| Compound | Space group | System | measured | Method | Remark | Result |
|---|---|---|---|---|---|---|
| AlGa₂As₃ | Imm2, #44 | -0.8% biaxial strain in the (001) plane | - | HSE06@PBE | - | computed lowest direct band-gap energy E_dir 1.660 eV |
| MgSiN₂ | P3m1, #156 | - | MgSiN2 (Pna21): Poisson's ratio 0.246 (powder), longitudinal speed of sound 10.33 km/s (polycrystal), transverse speed of sound 5.99 km/s (polycrystal), Debye temperature 900 K (polycrystal, from elastic constants) | PBE+D3(BJ) | - | C33 328.0 GPa; C44 59.56 GPa; Poisson's ratio (Voigt–Reuss–Hill average) 0.270; longitudinal acoustic velocity (polycrystalline average) 9.361 km s⁻¹; S-wave velocity of the polycrystalline material 5.256 km s⁻¹; Debye temperature from elastic constants 784.1 K |
| AlGaP₂ | P4̄m2, #115 | - | - | RPBE | - | one-third of the trace of the high-frequency dielectric tensor 8.907 |
| Ru₂NbTi | Pmma, #51 | +2% biaxial strain in the (001) plane | - | PBE+D2 | - | DOS near E_F (about ±0.2 eV) 0.752 states/eV per atom |
| GeHf₂N₄ | P2₁/m, #11 | at 5 GPa | - | HSE06@PBE | - | computed VBM–CBM gap 2.78 eV |
| SnSiO₄ | F222, #22 | -3% biaxial strain in the (001) plane | - | PBE+D3(BJ) | - | ΔE vs. the undeformed cell 5.624 meV per atom; average in-plane normal stress (+ tensile, − compressive) -1.738 GPa |
| In4Ga4S3Se5 | P3m1 | +2.25% shear strain between [1-100] and [0001] | - | r2SCAN+D3(BJ) | - | electron effective mass 0.16 m0 |
| CdZrO3 | R3c | +3% uniaxial strain along [1-100] | - | PBEsol | - | mean atomic volume 13.0 Å3/atom |
| LaRbAsCl | R3m, #160 | - | - | PBE+D3(BJ) | - | computed lowest direct band-gap energy E_dir 1.836 eV |
| AlInSc₂N₄ | P4/mmm, #123 | -1.5% uniaxial strain along [001] | - | PET-OMAD-S (machine-learned potential) | - | ΔE vs. the undeformed cell 2.212 meV per atom; stress along the uniaxial loading direction (positive for tension) -4.451 GPa |
| GaInSeTe | R3m, #160 | -2.4% biaxial strain in the (0001) plane | - | PET-OMat-S+D3(BJ) (machine-learned potential) | without LO-TO splitting | ω_max(Γ) 255 cm⁻¹ |
| PdAg₂O₂ | Immm, #71 | at 2 GPa | - | PBE | - | minimum optical phonon frequency ω_min at the Γ point (imaginary modes negative) 30.13 cm⁻¹ |